| crystal | space group | lab value | method | remark | result |
|---|---|---|---|---|---|
| dysprosium hexacyanocobaltate(III) (DyCo(CN)6) | P63/mmc, #194 | - | DFT (r2SCAN) | - | electric field gradient Vzz at N -5.37 ×10²¹ V/m²; quadrupole asymmetry parameter for nitrogen 0.01; N NQCC (absolute value) 2.65 MHz; highest NQR transition frequency for N 2.00 MHz |
| CaGd2O4 | Cmcm | - | DFT (r2SCAN) | - | volume 14.7 Å^3/atom |
| Tl3CdPu2S6 | C2/m, #12 | - | r²SCAN+rVV10 | - | hole mass along the b-axis 21 m0 |
| ScPd6Ga | Cmmm, #65 | - | DFT (r2SCAN) | - | dNN(Pd–Ga) 2.64 Å; minimum Pd–Pd interatomic distance 2.74 Å; dNN(Sc–Pd) 2.75 Å |
| Sc5AgGa2 | I4/mcm, #140 | - | DFT (r2SCAN) | - | 400–700 nm absorption cross section per volume of a sphere in water in the small-particle limit 26 μm²/μm³; 700–1350 nm absorption cross section per volume of a sphere in water in the small-particle limit 5.5 μm²/μm³ |
| C14H8Cl2O2 | P2/c, #13 | - | r²SCAN+rVV10 | - | C11 17.5 GPa; C12 7.6 GPa; C13 14.0 GPa; C22 16.5 GPa; C23 8.8 GPa; C33 36.4 GPa |
| AuSb5 | C2/m | - | r²SCAN+rVV10 | - | C44 21.9 GPa; C55 21.4 GPa; C66 24.4 GPa; C15 0.1 GPa; C25 -0.7 GPa; C35 2.2 GPa |
| Ca3MgAu2 | Immm, #71 | - | DFT (r2SCAN) | - | ε″ (interband, 3 eV) 2.6; ε″ (interband, 5 eV) 3.8 |
| BaCuBiAs | P4/nmm, #129 | - | r²SCAN+rVV10 | - | L* 69; CIELAB a* 16; colour coordinate b* 8; CIELAB chroma C* 19 |
| CaRh2As2 | P4/nmm | - | DFT (r2SCAN) | - | compression modulus 128 GPa |
| NaV3F10 | C2/c, #15 | - | r²SCAN+U | - | theoretical minimum direct energy gap 1.36 eV |
| SrInIO6 | P-31c, #163 | - | DFT (r2SCAN) | - | energy separation between the two highest valence bands 0.00 eV |
| ZnVSi2O6 | C2/c, #15 | - | r²SCAN+U | - | distance to the convex hull 39 meV atom⁻¹; mass density 3.99 g/cm3 |
| HfIrAl | P-62m, #189 | - | DFT (r2SCAN) | - | average volume of hafnium atoms by Bader partitioning 13.3 Å3; average volume of iridium atoms by Bader partitioning 30.3 Å3; average volume of aluminum atoms by Bader partitioning 7.4 Å3 |
| LaMgGa | Pnma, #62 | LaMgGa (P-62m): volume = 25.56 Å³/atom (diffraction) | DFT (r2SCAN) | - | volume 25.5 Å^3/atom |
| Rb2InHCl6 | Cm, #8 | - | r²SCAN+rVV10 | - | distance to the convex hull 25 meV atom⁻¹; crystal binding energy relative to isolated atoms 3.11 eV per atom; mass density 3.10 g/cm3 |
| CsBiBeTe3 | P21/m, #11 | - | r²SCAN+rVV10 | - | dNN(Be–Te) 2.45 Å; dNN(Bi–Te) 2.99 Å; dNN(Cs–Te) 3.82 Å |
| ErAl2Ge2 | P-3m1, #164 | - | DFT (r2SCAN) | - | Ge NQCC (absolute value) 8.59 MHz; highest NQR transition frequency for Ge 1.43 MHz |
| WMnCo | Imma, #74 | - | DFT (r2SCAN) | - | rigidity modulus 167 GPa; Young's modulus 408 GPa; Poisson's ratio 0.22; mass density 13.2 g/cm3; bulk modulus 244 GPa; AU 0.08 |
| BiPtSe | P213, #198 | - | DFT (r2SCAN) | - | L* 76; CIELAB a* -1; colour coordinate b* 2; CIELAB chroma C* 2 |
| Ag2PoBr8 | C2/m, #12 | - | r²SCAN+rVV10 | - | average volume of silver atoms by Bader partitioning 20.7 Å3; average volume of polonium atoms by Bader partitioning 20.7 Å3; average volume of bromine atoms by Bader partitioning 36.6 Å3 |
| Th3P4-type Ce3S4 | - | - | DFT (r2SCAN) | - | magnetic moment 0.57 μB per atom |
| La3ScP5 | P63/mcm | - | DFT (r2SCAN) | - | per-atom electron population of the occupied La(5d) states 2.1; per-atom electron population of the occupied La(4f) states 0.2; occupied La 4f band centre relative to EF -1.31 eV; per-atom electron population of the occupied Sc(3d) states 1.9; per-atom electron population of the occupied P(3p) states 3.7; occupied P 3p band centre relative to EF -1.98 eV |
| MnAs4 | C2/m | - | DFT (r2SCAN) | metallic, and in good metals electrons carry most of the heat | Pugh's ductility index (B/G) 1.41; longitudinal wave velocity 3.76 km/s; vt 2.27 km/s; average elastic wave velocity vm 2.51 km/s; θ_Debye 270 K; minimum lattice thermal conductivity 0.60 W/(m K) |
| CsLuCuTe3 | P21/m, #11 | - | r²SCAN+rVV10 | - | electric field gradient Vzz at Cs -6.40 ×10²¹ V/m²; quadrupole asymmetry parameter for cesium 0.75; Cs NQCC (absolute value) 0.530 MHz; highest NQR transition frequency for Cs 0.107 MHz; electric field gradient Vzz at Lu -5.25 ×10²¹ V/m²; quadrupole asymmetry parameter for lutetium 0.47 |
| Sc4HfN5 | Immm | - | DFT (r2SCAN) | - | compression modulus 226 GPa |
| CoCr2SeS3 | Imm2, #44 | - | r²SCAN shifted to the HSE06 gap | - | static refractive index n(0) 3.09; high-frequency dielectric constant 9.57; optical constant n at 589 nm 4.41; long-wavelength birefringence 0.038; birefringence Δn at 589 nm 0.447; direct absorption edge (α = 1 μm⁻¹) 1.88 eV |
| Pd3PtGa | Pnma | - | DFT (r2SCAN) | - | dNN(Pd–Ga) 2.55 Å; dNN(Pt–Ga) 2.57 Å |
| Ta3SBr7 | Cm, #8 | - | r²SCAN+rVV10 | - | DOS effective mass m*_DOS (holes) 13 m0; effective density of states at the valence band edge at 300 K 1.1e+21 per cm³; energy separation between the two highest valence bands 0.01 eV |
| CaNiPaS4 | P21/m, #11 | - | DFT (r2SCAN) | - | reflectivity at 450 nm 26 %; reflectivity at 550 nm 32 %; reflectivity at 633 nm 38 %; reflectivity at 650 nm 37 % |
| PuNb2O8 | C2/m, #12 | - | DFT (r2SCAN) | - | volume 12.5 Å^3/atom |
| Rb3AgMo2O8 | P-3m1, #164 | - | DFT (r2SCAN) | - | distance to the convex hull 2 meV atom⁻¹; crystal binding energy relative to isolated atoms 4.83 eV per atom; mass density 4.41 g/cm3 |